Simulation summary

[hybrid DFT (HSE06)] WSSe, freestanding sheet, biaxial in-plane strain ε = +1%: theoretical band gap = 2.16 eV
[SevenNet-l3i5 (machine-learned potential)] GaAlSb2 in Pmn2_1, orthorhombic (remark: without LO-TO splitting): highest zone-center phonon = 277 cm⁻¹
[MACE-MPA-0 (machine-learned potential)] Zn2Sc2O5 in P63/mmc, -2.25% biaxial strain in the (11-20) plane, other dimensions held: energy relative to the unstrained cell = 12.28 meV/atom, mean in-plane stress, positive in tension = -7.324 GPa
[MACE-MPA-0 (machine-learned potential)] Pt3HgO6 in Cmmm: shear modulus (Hill average) = 60.47 GPa, Young's modulus (Hill average) = 162.9 GPa, Poisson's ratio (Hill average) = 0.347, longitudinal speed of sound in a polycrystal = 4.683 km/s, transverse speed of sound in a polycrystal = 2.266 km/s, elastic Debye temperature = 327.3 K
[rVV10] SnS in Pnma, orthorhombic, cell parameters taken from SnSe: theoretical band gap = 1.32 eV; vs experimental value: unstrained SnS (orthorhombic, Pnma): band gap 1.09 eV (300 K)
[PBE+D3(BJ)] WMoS4 in P-6m2, -1% uniaxial strain along [11-20]: volume = 17.2 Å³ per atom
[DFT (LDA)] stishovite (SiO2) in P4_2/mnm, tetragonal: shear modulus (Hill average) = 219.9 GPa, Young's modulus (Hill average) = 534.4 GPa, elastic constant C11 = 450.7 GPa, elastic constant C12 = 225.9 GPa, elastic constant C13 = 192.1 GPa; vs experimental value: shear modulus 220.3 GPa (stishovite), Young's modulus 536.2 GPa (single crystal, Hill average of measured single-crystal constants), C11 453 GPa (stishovite (rutile structure), 298 K), C12 211 GPa (stishovite (rutile structure), 298 K), C13 203 GPa (stishovite (rutile structure), 298 K)
[DFT-PBEsol] SrCaSn2O6 in P4/mmm: formation energy = -2.23 eV per atom